We ran DFT (PBE) on GaAl<sub>3</sub>Sb<sub>2</sub>As<sub>2</sub> (space group Fmm2, orthorhombic) (ε<sub>biax</sub> = +1.6% in the (001) plane, all other strains zero) and found that its hole mass (harmonic mean over directions) is 0.107 m_e, its energy relative to the unstrained cell is 5.199 meV/atom and its mean in-plane stress, positive in tension is 1.900 GPa.
When ordered Cd<sub>0.5</sub>Zn<sub>0.5</sub>Te (space group R3m, rhombohedral) (-0.75% (0001) biaxial strain) is calculated with DFT (PBEsol), the lowest optical phonon at the zone centre (negative if imaginary) is 28.83 cm⁻¹.
We ran revPBE on GeTiO3 (space group Pm-3m) (remark: doubtful: it includes the strain energy of another functional's geometry) and found that its formation energy is -1.80 eV per atom.
When ordered Sc<sub>0.5</sub>Al<sub>0.5</sub>N (space group P3m1, trigonal) is calculated with DFT (PBEsol), the volume is 12.2 Å³ per atom.
We ran MACE-MPA-0 (machine-learned potential) on Hf<sub>2</sub>TiC<sub>2</sub>N (space group P3m1, trigonal) and found that its lowest optical phonon at the zone centre (negative if imaginary) is 108.8 cm⁻¹.
We ran DFT-LDA on an ultrathin sheet of vanadium(IV) sulfide (uniaxial strain ε<sub>yy</sub> = +1.5%, y in-plane and ⊥ shortest lattice vector) and found that its work function is 5.67 eV.
When 2H-carborundum (space group P6<sub>3</sub>mc, hexagonal) (-1.2% uniaxial deformation along [1-100]) is calculated with HSE06@PBE, the calculated band gap is 3.08 eV. Measurements on unstrained SiC (2H, P63mc) find a band gap of 3.2 eV.
When Pb<sub>2</sub>Si<sub>3</sub>C<sub>3</sub>Sn<sub>2</sub> (space group R3m, rhombohedral) is calculated with rev-vdW-DF2, the density is 6.709 g/cm³, the mean distance to the nearest neighbour is 2.153 Å, the lattice constant a is 3.250 Å, the lattice constant c is 62.67 Å and the mean distance from the Pb site to its first shell of neighbours is 3.082 Å.
When MgCd2Zn2HgO6 (space group Cm) is calculated with SevenNet-l3i5 (machine-learned potential), the volume is 14.8 Å³ per atom.
When trigonal elemental selenium (+1.6% uniaxial deformation along [11-20]) is calculated with PBE+D3(BJ), the energy relative to the unstrained cell is 0.344 meV/atom and the uniaxial stress, positive in tension is 0.324 GPa.
We ran PET-OMAD-S (machine-learned potential) on AlGa<sub>2</sub>In<sub>3</sub>P<sub>6</sub> (space group Cm, monoclinic) and found that its lowest optical phonon at the zone centre (negative if imaginary) is 48.51 cm⁻¹.
When Ni<sub>3</sub>PtSiGe<sub>3</sub> (space group Pm, monoclinic) (-0.8% (001) biaxial strain) is calculated with DFT (PBE), the density of states within about 0.2 eV of the Fermi level is 0.322 states/eV per atom.
When an ultrathin sheet of PtSnZr<sub>2</sub>Se<sub>8</sub> (uniaxial Δa/a<sub>0</sub> = +1.6%, with a the shortest lattice vector) is calculated with GFN1-xTB (tight binding), the energy relative to the unstrained cell is 1.168 meV/atom and the uniaxial stress, positive in tension is 0.615 N/m.
When Hf<sub>5</sub>Si<sub>4</sub>N (space group R-3m, rhombohedral) is calculated with MACE-MPA-0 (machine-learned potential) (remark: without LO-TO splitting), the highest zone-center phonon frequency is 391 cm⁻¹.
We ran GLLB-SC on ordered W<sub>0.5</sub>Mo<sub>0.5</sub>Se<sub>2</sub> (space group P-6m2, hexagonal) and found that its hole mass (harmonic mean over directions) is 0.951 m_e.
When CrCoAs (space group P4/nmm) is calculated with PET-OMat-S (machine-learned potential), the lowest optical phonon at the zone centre (negative if imaginary) is 116.9 cm⁻¹.
We ran DFT (PBEsol) on NbTiSi<sub>2</sub> (space group Cmmm, orthorhombic) (+2.4% (001) biaxial strain) and found that its lowest optical phonon at the zone centre (negative if imaginary) is 69.01 cm⁻¹.
We ran PET-OMat-S (machine-learned potential) on In2Ga3As3Bi2 (space group R3m) and found that its formation energy is -0.07 eV per atom.
We ran DFT (PBE) on ZnHgSbI (space group P3m1, trigonal) (cell parameters taken from HgZnAsI) and found that its density of states within about 0.2 eV of the Fermi level is 0.121 states/eV per atom.
When Al<sub>3</sub>Ir (space group P-6m2, hexagonal) is calculated with DFT (PBEsol), the calculated band gap is 0.00 eV.
We ran PBE+D3(BJ) on ordered GaSe<sub>0.75</sub>S<sub>0.25</sub> (space group P3m1, trigonal) (+1% uniaxial deformation along [1-100]) and found that its mean transverse strain is -0.242 %.
We ran PET-MAD-S 1.6 (machine-learned potential) on HfO2 (space group Pbcn) and found that its volume is 12.2 Å³ per atom. Experiment gives HfO2 (P21/c) a volume of 11.53 Å³/atom (diffraction).
When PdPt<sub>3</sub>Si<sub>4</sub> (space group Pm, monoclinic) is calculated with DFT (PBE), the density of states within about 0.2 eV of the Fermi level is 0.232 states/eV per atom.
When AlCuIr (space group P3m1, trigonal) (P = 9 GPa) is calculated with r2SCAN meta-GGA (remark: without LO-TO splitting), the highest zone-center phonon frequency is 403 cm⁻¹.